First-principles data

formula; space group; method; atomic volume [A^3/atom]; experimental value
trigonal CaMg2Bi2; P-3m1, No. 164; optB88-vdW; 30.1; volume 29.57 Å³/atom (173 K, diffraction)
tetragonal CoGa3; P42/mnm, No. 136; PBE0; 15.2; volume 15.64 Å³/atom (diffraction)
monoclinic BaSnS2; P21/c, No. 14; DFT (PBE); 30.4; volume 28.57 Å³/atom (diffraction)
antifluorite potassium oxide; Fm-3m, No. 225; B3LYP; 22.4; volume 22.22 Å³/atom (diffraction)
orthorhombic LuNiSi3; Cmmm, No. 65; HSE06+D3; 15.0; -
Heusler Ni2HfAl; Fm-3m; B3LYP; 14.3; -
BaTm2ZnO5; Pnma; DFT-LDA; 12.7; volume 13.57 Å³/atom (diffraction)
cubic cadmium indium sulfide; -; hybrid DFT (HSE06); 23.2; volume 22.48 Å³/atom (diffraction)
chalcopyrite copper aluminum diselenide; -; B3LYP; 22.9; volume 21.54 Å³/atom (diffraction)
Heusler Ni2TiGa; Fm-3m; vdW-DF2; 13.7; volume 12.71 Å³/atom (diffraction)
fcc nickel; -; DFT (PBEsol); 10.4; volume 10.94 Å³/atom (293 K, diffraction)
orthorhombic yttrium tritelluride (YTe3); Cmcm, No. 63; revTPSS; 29.7; -